| crystal | symmetry | system | method | result | experiment |
|---|---|---|---|---|---|
| Mn2Pd3Ag3 | I4mm | - | SevenNet-l3i5 (machine-learned potential) | lowest optical phonon at the zone centre (negative if imaginary) 70.23 cm⁻¹ | - |
| Ga2AlNP2 | Imm2, No. 44 | under an applied pressure of 10 GPa | HSE06@PBE | calculated band gap 1.28 eV | - |
| layered LiCoO2 | R-3m | - | r²SCAN | volume 8.1 Å³ per atom | volume 8.06 Å³/atom (diffraction) |
| PbHfH6 | R-3m, No. 166 | - | PBEsol | density of states within about 0.2 eV of the Fermi level 0.141 states/eV per atom | - |